Calculations on orthorhombic Y3Ir (Pnma, #62) with r²SCAN yield a heat of formation of -0.60 eV atom⁻¹. Calculations on the (001) surface of Ca3Hf5C5O3 (P4/mmm) with r²SCAN yield a surface energy per unit area of 0.64 J/m2. With r2SCAN+rVV10, we obtain for monoclinic BSe (C2/m, #12) a D_calc of 4.48 g/cm³, an E_hull (compound itself excluded from the hull) of -53 meV atom⁻¹ and a cohesive energy per atom of 4.74 eV atom⁻¹. Calculations on cuprite Cu2O with r2SCAN+U+rVV10 yield a D_calc of 6.20 g/cm³. Measurements on it find a density of 6 g/cm³ (cubic, 298 K). Calculations on triclinic Ag3SF(100) (P-1, #2) with r²SCAN (remark: on (100), next to Ag and F) yield a r2SCAN activation energy for H2 dissociation from the gas phase of 0.18 eV, an E_a(H2* dissociation, r2SCAN) of 0.34 eV, a r2SCAN saddle-point energy for H2 dissociation of 0.18 eV and a r2SCAN dissociative adsorption energy of H2 (adjacent fragments) of 0.11 eV. With r2SCAN+rVV10, we obtain for cubic Ni3InN(210) (Pm-3m, #221) (no spin) an electron work function of 4.70 eV. With r²SCAN, we obtain for orthorhombic HfTi2N3(130) (Immm, #71) (slab: large) a *OH adsorption energy ΔE from r2SCAN of -1.88 eV. With r2SCAN+rVV10, we obtain for In2Ge2O7 (Fd-3m) a D_calc of 7.03 g/cm³, an E_hull (compound itself excluded from the hull) of -14 meV atom⁻¹ and a cohesive energy per atom of 4.92 eV atom⁻¹. Calculations on orthorhombic Ti3Re2AuHg(010) (Cmmm, #65) with PET-MAD, on structures that it relaxed and DFT didn't (remark: on (010), next to Au) yield a H2 dissociation final-state energy E_FS (adjacent fragments, ML potential energies and geometries) of 0.22 eV. With r²SCAN, we obtain for monoclinic ordered Hf0.4Zr0.2Ti0.4OsIrAl(21-1) (C2, #5) (remark: may be polar) a surface energy per unit area of 2.94 J/m2. Calculations on trigonal Li3Ag14HBr18 (P31m, #157) with r2SCAN+D4 yield a D_calc of 5.05 g/cm³. With r2SCAN+rVV10, we obtain for orthorhombic RbTaMoSe2S2 (Pmm2, #25) a volume of 23.9 A^3/atom. With r2SCAN+rVV10, we obtain for orthorhombic Zn3AsTe2(100) (Cmc2_1, #36) an electron work function of 5.65 eV. With rev-vdW-DF2, we obtain for galena (PbS) a D_calc of 7.48 g/cm³ and an E_hull (compound itself excluded from the hull) of -317 meV atom⁻¹. Experimentally, it has a density of 7.5 g/cm³ (cubic). Calculations on Ti3Al (I4/mmm) with r²SCAN yield a B_0 of 110 GPa. Measurements on Ti3Al (P63/mmc) find a bulk modulus of 113 GPa. Calculations on Ga15Si2N15 (R3m) with r²SCAN yield a shear modulus G of 106 GPa and a Young's modulus of 265 GPa. With GGA-PBEsol, we obtain for the (111) surface of ZrVSi (P4/nmm) an electron work function of 4.34 eV. Calculations on cubic Mo3Co2AsN (Fd-3m, #227) with r²SCAN yield a calculated bandgap energy of 0.00 eV. Calculations on orthorhombic La3O4(NO3) (Cmmm, #65) with r²SCAN yield a calculated bandgap energy of 2.33 eV. With r2SCAN+rVV10, we obtain for Rb2Sr3Cl8 (C2/m) a heat of formation of -2.67 eV atom⁻¹. With r²SCAN, we obtain for tetragonal ordered MgIn0.25Ga1.75Te4 (P-4, #81) a B_0 of 29 GPa. Calculations on 2H-WS2 with HSE yield a calculated bandgap energy of 1.76 eV. Measurements on WS2 (P63/mmc) find a band gap of 1.35 eV (2H, single crystal, 300 K, indirect, optical absorption). With r2SCAN+rVV10, we obtain for cubic SiTe2 (I-43m, #217) a volume of 41.7 A^3/atom. With r²SCAN, we obtain for Ti3Sn2C2 (P-3m1) a heat of formation of -0.70 eV atom⁻¹.